DFT results

When trigonal In₂O₄SnZn (No. 164) is calculated with MACE-MPA-0 (machine-learned potential) (remark: doubtful: it relaxed to a cell whose proportions differ from the given one's by over 8%), the G_VRH is 14.31 GPa, the VRH-averaged elastic modulus E is 37.85 GPa, the elastic stiffness constant C11 is 118.8 GPa, the elastic stiffness constant C12 is 47.27 GPa, the elastic stiffness constant C13 is 4.71 GPa and the elastic stiffness constant C33 is 37.73 GPa.
We ran MACE-MPA-0 (machine-learned potential) on trigonal N₁₂Ta₅W₅ (No. 150) and found that its G_VRH is 99.81 GPa, its VRH-averaged elastic modulus E is 264.6 GPa, its elastic stiffness constant C11 is 400.1 GPa, its elastic stiffness constant C12 is 200.8 GPa, its elastic stiffness constant C13 is 180.0 GPa and its elastic stiffness constant C33 is 359.1 GPa.
When fcc cobalt monohydride is calculated with PET-OMat-S (machine-learned potential), the G_VRH is 119.8 GPa, the VRH-averaged elastic modulus E is 300.6 GPa, the elastic stiffness constant C11 is 365.5 GPa, the elastic stiffness constant C12 is 124.0 GPa, the elastic stiffness constant C44 is 119.1 GPa and the VRH Poisson's ratio is 0.255.
We ran SevenNet-0 (machine-learned potential) on Rb4AsF (R-3m) and found that its G_VRH is 4.93 GPa, its VRH-averaged elastic modulus E is 13.55 GPa, its elastic stiffness constant C11 is 21.92 GPa, its elastic stiffness constant C12 is 16.36 GPa, its elastic stiffness constant C13 is 13.22 GPa and its elastic stiffness constant C33 is 34.23 GPa.
When orthorhombic AsCu₃P (No. 25) is calculated with PET-OMat-S (machine-learned potential), the G_VRH is 18.55 GPa and the VRH-averaged elastic modulus E is 51.89 GPa.
We ran PET-OMat-S (machine-learned potential) on cubic CoPdSi (No. 216) and found that its G_VRH is 56.70 GPa, its VRH-averaged elastic modulus E is 152.9 GPa, its elastic stiffness constant C11 is 295.6 GPa, its elastic stiffness constant C12 is 103.9 GPa, its elastic stiffness constant C44 is 39.33 GPa and its VRH Poisson's ratio is 0.348.
When monoclinic BiFe₂O₆Sc (No. 12) is calculated with MACE-MPA-0 (machine-learned potential), the G_VRH is 51.48 GPa, the VRH-averaged elastic modulus E is 137.5 GPa, the VRH Poisson's ratio is 0.336, the longitudinal sound speed in the polycrystalline material is 5.733 km s⁻¹, the polycrystalline transverse sound velocity is 2.850 km s⁻¹ and the Debye temperature (elastic) is 414.8 K.
We ran PET-OMat-S (machine-learned potential) on tetragonal CaCdSn₂ (No. 123) and found that its G_VRH is 19.57 GPa, its VRH-averaged elastic modulus E is 50.64 GPa, its elastic stiffness constant C11 is 69.73 GPa, its elastic stiffness constant C12 is 34.94 GPa, its elastic stiffness constant C13 is 25.64 GPa and its elastic stiffness constant C33 is 59.64 GPa.
We ran Stillinger-Weber (force field) on Hg2SSe (R3m) and found that its G_VRH is 21.29 GPa, its VRH-averaged elastic modulus E is 57.06 GPa, its elastic stiffness constant C11 is 90.87 GPa, its elastic stiffness constant C12 is 45.74 GPa, its elastic stiffness constant C13 is 42.13 GPa and its elastic stiffness constant C33 is 93.58 GPa.
We ran rigid-ion Morse (force field) on TiSiO4 (Pmc21) and found that its G_VRH is 30.05 GPa and its VRH-averaged elastic modulus E is 63.09 GPa.
We ran PET-OMat-S (machine-learned potential) on rhombohedral C₅PbSi₄ (No. 160) and found that its G_VRH is 132.0 GPa, its VRH-averaged elastic modulus E is 314.1 GPa, its elastic stiffness constant C11 is 364.9 GPa, its elastic stiffness constant C12 is 68.94 GPa, its elastic stiffness constant C13 is 56.61 GPa and its elastic stiffness constant C33 is 429.1 GPa.
When tetragonal BaGe₂O₆Sr (No. 123) is calculated with rigid-ion Morse (force field), the G_VRH is 100.9 GPa, the VRH-averaged elastic modulus E is 258.0 GPa, the elastic stiffness constant C11 is 264.9 GPa, the elastic stiffness constant C12 is 162.4 GPa, the elastic stiffness constant C13 is 157.9 GPa and the elastic stiffness constant C33 is 258.5 GPa.
When Ba2PbTiO6 (Fm-3m) is calculated with DFT-PBE, the G_VRH is 77.59 GPa, the VRH-averaged elastic modulus E is 194.3 GPa, the elastic stiffness constant C11 is 234.6 GPa, the elastic stiffness constant C12 is 78.57 GPa and the elastic stiffness constant C44 is 77.31 GPa.
When FeCo2Pd (Pmm2) is calculated with EAM (force field), the G_VRH is 47.43 GPa, the VRH-averaged elastic modulus E is 129.9 GPa, the VRH Poisson's ratio is 0.370, the longitudinal sound speed in the polycrystalline material is 4.914 km s⁻¹, the polycrystalline transverse sound velocity is 2.233 km s⁻¹ and the Debye temperature (elastic) is 325.3 K.
We ran MACE-MPA-0 (machine-learned potential) on hexagonal CuLiSn (No. 194) and found that its G_VRH is 19.46 GPa, its VRH-averaged elastic modulus E is 52.64 GPa, its VRH Poisson's ratio is 0.352, its longitudinal sound speed in the polycrystalline material is 3.744 km s⁻¹, its polycrystalline transverse sound velocity is 1.788 km s⁻¹ and its Debye temperature (elastic) is 231.9 K.
We ran MACE-MPA-0+D3(BJ) (machine-learned potential) on monoclinic Al₃O₆Sc (No. 8) and found that its G_VRH is 65.34 GPa and its VRH-averaged elastic modulus E is 175.3 GPa.
We ran DFT-PBEsol on sulvanite copper niobium sulfide (No. 215) and found that its G_VRH is 28.13 GPa, its VRH-averaged elastic modulus E is 70.04 GPa, its elastic stiffness constant C11 is 107.7 GPa, its elastic stiffness constant C12 is 14.79 GPa and its elastic stiffness constant C44 is 19.86 GPa.
When Ga2Al2N3P (Pm) is calculated with PET-OMat-S (machine-learned potential), the G_VRH is 82.36 GPa and the VRH-averaged elastic modulus E is 205.1 GPa.
When orthorhombic chromium(III) tantalate (No. 31) is calculated with PET-OMat-S (machine-learned potential), the G_VRH is 62.25 GPa and the VRH-averaged elastic modulus E is 152.7 GPa. Experiment gives CrTaO4 (alloy, P42/mnm) a shear modulus of 107 GPa and a Young's modulus of 268 GPa.
When tetragonal CdHgSeTe (No. 119) is calculated with PET-OMat-S (machine-learned potential), the G_VRH is 13.74 GPa, the VRH-averaged elastic modulus E is 36.75 GPa, the maximum phonon frequency at Γ (simulation cell) is 156.8 1/cm, the total energy with respect to the Pmm2-ordered phase is -1.455 meV atom⁻¹, the VRH Poisson's ratio is 0.337 and the longitudinal sound speed in the polycrystalline material is 2.945 km s⁻¹.
We ran SevenNet-0 (machine-learned potential) on tetragonal ClCs₂F (No. 127) and found that its G_VRH is 3.82 GPa, its VRH-averaged elastic modulus E is 10.34 GPa, its elastic stiffness constant C11 is 22.00 GPa, its elastic stiffness constant C12 is 5.65 GPa, its elastic stiffness constant C13 is 4.21 GPa and its elastic stiffness constant C33 is 35.01 GPa.
We ran PET-OMat-S (machine-learned potential) on BaEuAl8 (Cmmm) and found that its G_VRH is 27.04 GPa and its VRH-averaged elastic modulus E is 69.55 GPa.
We ran SevenNet-0 (machine-learned potential) on InAlO3 (R3m) and found that its G_VRH is 76.85 GPa, its VRH-averaged elastic modulus E is 201.6 GPa, its elastic stiffness constant C11 is 272.1 GPa, its elastic stiffness constant C12 is 144.2 GPa, its elastic stiffness constant C13 is 122.7 GPa and its elastic stiffness constant C33 is 283.9 GPa.
When BaCaPd2Si2 (Pmm2) is calculated with PET-MAD-S 1.6 (machine-learned potential), the G_VRH is 22.43 GPa and the VRH-averaged elastic modulus E is 60.98 GPa.
We ran MACE-MPA-0 (machine-learned potential) on tetragonal Al₄CoPt (No. 97) and found that its G_VRH is 51.08 GPa, its VRH-averaged elastic modulus E is 135.6 GPa, its elastic stiffness constant C11 is 200.0 GPa, its elastic stiffness constant C12 is 140.5 GPa, its elastic stiffness constant C13 is 67.81 GPa and its elastic stiffness constant C33 is 227.3 GPa.
We ran PET-OMat-S (machine-learned potential) on tetragonal B₄C₄CaTi (No. 83) and found that its G_VRH is 100.4 GPa, its VRH-averaged elastic modulus E is 249.8 GPa, its elastic stiffness constant C11 is 502.8 GPa, its elastic stiffness constant C12 is 242.3 GPa, its elastic stiffness constant C13 is 20.55 GPa and its elastic stiffness constant C33 is 179.9 GPa.
We ran DFT-PBEsol on B1 aluminium nitride and found that its G_VRH is 236.3 GPa, its VRH-averaged elastic modulus E is 543.3 GPa, its energy difference ΔE with respect to the zincblende phase is 43.49 meV atom⁻¹, its VRH Poisson's ratio is 0.150 and its longitudinal sound speed in the polycrystalline material is 11.86 km s⁻¹. When AlN (P63mc) is measured, the shear modulus is 131 GPa (ceramic, average over several tests, plate impact tests), the Young's modulus is 320 GPa (295 K, ultrasonic pulse-echo overlap), the Poisson's ratio is 0.24 (ceramic) and the longitudinal speed of sound is 11 km/s.
When trigonal MoN₄TiV₂ (No. 164) (ordering with P-3m1 symmetry, 9% of pairs unlike) is calculated with SevenNet-l3i5 (machine-learned potential), the G_VRH is 68.83 GPa, the VRH-averaged elastic modulus E is 188.6 GPa, the maximum phonon frequency at Γ (simulation cell) is 641.0 1/cm, the energy relative to the P3m1 ordering with 9% unlike pairs is 2.876 meV atom⁻¹, the VRH Poisson's ratio is 0.370 and the longitudinal sound speed in the polycrystalline material is 7.126 km s⁻¹.
We ran PET-OMat-S (machine-learned potential) on wurtzite InN (P63mc) and found that its G_VRH is 56.74 GPa, its VRH-averaged elastic modulus E is 146.8 GPa, its elastic stiffness constant C11 is 199.0 GPa, its elastic stiffness constant C12 is 83.19 GPa, its elastic stiffness constant C13 is 76.11 GPa and its elastic stiffness constant C33 is 200.3 GPa. Experiment gives it a C12 of 104 GPa (298 K). Experiment gives InN (P63mc) a C11 of 225 GPa (film, grazing-incidence inelastic x-ray scattering), a C13 of 108 GPa (film, grazing-incidence inelastic x-ray scattering) and a C33 of 265 GPa (film, grazing-incidence inelastic x-ray scattering).
We ran MACE-MPA-0 (machine-learned potential) on trigonal Ag₂Co₇Sn₃ (No. 156) and found that its G_VRH is 20.45 GPa, its VRH-averaged elastic modulus E is 57.76 GPa, its elastic stiffness constant C11 is 216.6 GPa, its elastic stiffness constant C12 is 110.4 GPa, its elastic stiffness constant C13 is 84.49 GPa and its elastic stiffness constant C33 is 101.5 GPa.
We ran PET-OMat-S (machine-learned potential) on rhombohedral Mg₇Se₂Te₅ (No. 160) and found that its G_VRH is 12.27 GPa, its VRH-averaged elastic modulus E is 33.08 GPa, its elastic stiffness constant C11 is 55.68 GPa, its elastic stiffness constant C12 is 28.41 GPa, its elastic stiffness constant C13 is 23.46 GPa and its elastic stiffness constant C33 is 64.27 GPa.
We ran PBE+D3(BJ) on NbCl2Br2 (Cm) and found that its G_VRH is 8.98 GPa and its VRH-averaged elastic modulus E is 22.88 GPa.